r²SCAN predicts that SnPbSi2O8 (Cmmm) (remark: without LO-TO splitting) has a top zone-centre optical mode of 825 cm^-1.
r2SCAN+D3(BJ)-ATM predicts that Ra2ZnF6 (P-3m1) (remark: without LO-TO splitting) has a top zone-centre optical mode of 438 cm^-1.
AM05 predicts that SiO2 (P6322) (+2.4% strain along [0001], no Poisson relaxation) (remark: without LO-TO splitting) has a top zone-centre optical mode of 1178 cm^-1. In the lab, unstrained SiO2 (P42/mnm) shows a highest zone-centre phonon of 966.2 cm⁻¹ (Raman).
PET-MAD-S 1.6 (machine-learned potential) gives Al3B2NP4 (R3m) (remark: without LO-TO splitting) a top zone-centre optical mode of 728 cm^-1.
HSE06 predicts that CsRbSn2O3 (R-3m) (remark: without LO-TO splitting) has a top zone-centre optical mode of 697 cm^-1.
r²SCAN predicts that SrPbWMoO8 (I-4) (at the lattice parameters of BaSrWMoO8) (remark: without LO-TO splitting) has a top zone-centre optical mode of 916 cm^-1.
HSE06 gives ordered Mg0.25Hg0.125Zn0.625S (P3m1) (remark: without LO-TO splitting) a top zone-centre optical mode of 415 cm^-1.
PBEsol predicts that ordered In0.5Al0.5S0.5Te0.5 (Pm) (+1% (001) biaxial strain) (remark: without LO-TO splitting) has a top zone-centre optical mode of 417 cm^-1.
r²SCAN predicts that NiWF6 (R-3) (remark: without LO-TO splitting) has a top zone-centre optical mode of 606 cm^-1.
PET-OMAD-S (machine-learned potential) predicts that KAlSi (P63/mmc) (remark: without LO-TO splitting) has a top zone-centre optical mode of 428 cm^-1.
HSE06 gives Tl2TiBr6 (C2/m) (remark: without LO-TO splitting) a top zone-centre optical mode of 253 cm^-1.
PBEsol predicts that Mg3BN3 (P4/mmm) (input space group Pmmm, No. 47) (remark: without LO-TO splitting) has a top zone-centre optical mode of 1740 cm^-1.
HSE06 predicts that AgCuCdSiTe4 (I-4) (+2% biaxial strain in the (110) plane) (remark: without LO-TO splitting) has a top zone-centre optical mode of 353 cm^-1.
r²SCAN predicts that KMgBiBr6 (P312) (remark: without LO-TO splitting) has a top zone-centre optical mode of 232 cm^-1.
r²SCAN gives CaBiO3 (R3) (remark: without LO-TO splitting) a top zone-centre optical mode of 591 cm^-1.
rVV10 predicts that ordered Ta3Te1.5S0.5 (Amm2) (under uniaxial strain of -3% in the [010] direction) (remark: without LO-TO splitting) has a top zone-centre optical mode of 282 cm^-1.
PBEsol predicts that BaZrO3 (R-3c) (remark: without LO-TO splitting) has a top zone-centre optical mode of 790 cm^-1. Measurements on BaZrO3 (cubic perovskite, Pm-3m) find a highest zone-centre phonon of 516 cm⁻¹ (single crystal, infrared reflectivity with Kramers-Kronig analysis).
PET-OMAD-S (machine-learned potential) predicts that Mg2PbS3 (P-3m1) (remark: without LO-TO splitting) has a top zone-centre optical mode of 341 cm^-1.
PET-MAD-S 1.6 (machine-learned potential) predicts that Li2HgSiSe2Te2 (Fmm2) (remark: without LO-TO splitting) has a top zone-centre optical mode of 399 cm^-1.
AM05 predicts that Zr2VMo (Fm-3m) (remark: not the ground state; without LO-TO splitting) has a top zone-centre optical mode of 221 cm^-1.
PET-OMat-S (machine-learned potential) gives AuCu5 (P-62m) (remark: without LO-TO splitting) a top zone-centre optical mode of 220 cm^-1.
PET-OMat-S (machine-learned potential) predicts that Mg2Pb3S5 (R-3m) (remark: without LO-TO splitting) has a top zone-centre optical mode of 319 cm^-1.
SevenNet-0 (machine-learned potential) gives Y2ZnTiO6 (R-3) (remark: without LO-TO splitting) a top zone-centre optical mode of 688 cm^-1.
MACE-MPA-0 (machine-learned potential) gives ordered Cd0.5Zn0.5S0.75Te0.25 (R3m) (-1% (0001) biaxial strain) (remark: without LO-TO splitting) a top zone-centre optical mode of 301 cm^-1.